{"compound": "orthorhombic Mn₃NP", "space_group": "Cmcm", "system": "alternating spin-up and spin-down (100) planes", "method": "HSE12", "volume [Å³ per atom]": 14}
{"compound": "perfluoromethane phase II", "system": "external pressure of 3 GPa", "method": "rVV10", "volume [Å³ per atom]": 11, "experiment": "CF4 (C2/c) at ambient pressure: volume 13.28 Å³/atom (diffraction)"}